Task: estimate the HSEsol result for NbS4 (space group C2/m, #12).
Answer: computed energy band gap 0.00 eV

Q: What does DFT-r2SCAN give for Ni2LaP2 (space group P4/nmm, #129)?
A: The average volume per atom is 15.4 Å3/atom.
Measurements on Ni2LaP2 (I4/mmm) find a volume of 15.47 Å³/atom (diffraction).

Task: estimate the r²SCAN+U+rVV10 result for MnZn3O4 (space group Pmc21, #26).
Answer: density 5.42 g/cc and E_compound − E_competing phases 12 meV atom⁻¹

Q: What does DFT-HSE06 give for NbI4 (space group Cmc21, #36)?
A: The computed energy band gap is 0.96 eV.

Task: estimate the DFT-r2SCAN result for InNi6Y12 (space group Im-3, #204).
Answer: magnetic moment 0.10 μ_B/atom

Task: estimate the DFT-PBE result for Be2MgN2 (space group P-3m1, #164).
Answer: density 3.03 g/cc, E_compound − E_competing phases -81 meV atom⁻¹ and energy of cohesion 4.93 eV per atom

Task: estimate the DFT-r2SCAN result for Li5CoNi2Si4 (space group P-3m1).
Answer: E_f -0.28 eV per atom

Q: What does DFT-r2SCAN give for SnIr2Na2C (space group Immm, #71)?
A: The density is 7.34 g/cc, the energy of cohesion is 4.47 eV per atom and the N(EF) is 0.41 per eV per atom.